{"compound": "Ga3AlPAs3", "space_group": "Pmm2", "system": "+1% biaxial strain in the (001) plane", "method": "revM06", "calculated electronic band gap [eV]": 3.16}
{"compound": "Al2S2Se", "space_group": "Imm2, #44", "method": "r2SCAN+D3(BJ)", "remark": "doubtful: it includes the strain energy of another functional's geometry", "formation energy per atom [eV/atom]": -1.19}
{"compound": "Hf2CrAuC", "space_group": "P4/mmm", "system": "at 4 GPa", "method": "SevenNet-0 (machine-learned potential)", "V/N [Å³ per atom]": 15.3}
{"compound": "ordered Hg0.25Zn0.75S0.25Se0.75", "space_group": "P3m1, #156", "method": "Stillinger-Weber (force field)", "elastic stiffness constant C44 [GPa]": 25.26, "VRH Poisson's ratio": 0.325, "speed of sound (longitudinal, polycrystalline) [km s⁻¹]": 4.133, "transverse sound velocity v_t of the polycrystalline aggregate [km s⁻¹]": 2.106, "Debye temperature derived from elastic moduli [K]": 246.0}
{"compound": "Au2TiAl", "space_group": "P4/mmm, #123", "method": "DFT (r2SCAN)", "formation energy per atom [eV/atom]": -0.45}
{"compound": "ordered In0.75Al0.25P0.5Sb0.5", "space_group": "P3m1, #156", "method": "DFT (PBEsol)", "bulk modulus [GPa]": 53}
{"compound": "AgCuZnSiSe4", "space_group": "I-4, #82", "method": "HSE03+SOC", "lowest zone-centre optic mode frequency (negative when imaginary) [cm^-1]": 50.96}
{"compound": "LiBiOSe", "space_group": "P4/nmm, #129", "system": "(001) biaxial strain, ε = -1.5%", "method": "DFT (r2SCAN)", "V/N [Å³ per atom]": 17.5}
{"compound": "VCo3Se4", "space_group": "P-43m", "method": "hybrid DFT (HSE06)", "elastic stiffness constant C11 [GPa]": 83.42, "elastic stiffness constant C12 [GPa]": 26.36, "elastic stiffness constant C44 [GPa]": -11.59}
{"compound": "K4PtP2S8", "space_group": "P-1, #2", "method": "DFT (PBEsol)", "remark": "without LO-TO splitting", "maximum zone-center phonon frequency (no LO-TO splitting) [cm^-1]": 590}
{"compound": "Sr2K2AsPO8", "space_group": "Amm2, #38", "method": "MACE-MPA-0 (machine-learned potential)", "remark": "without LO-TO splitting", "maximum zone-center phonon frequency (no LO-TO splitting) [cm^-1]": 1003}
{"compound": "LiO", "space_group": "P-6m2", "system": "at 12 GPa", "method": "TASK", "calculated electronic band gap [eV]": 2.75, "expt.": "LiO (P63/mmc) at ambient pressure: optical gap = 3.0 eV (powder, 295 K, UV/Vis diffuse reflectance)"}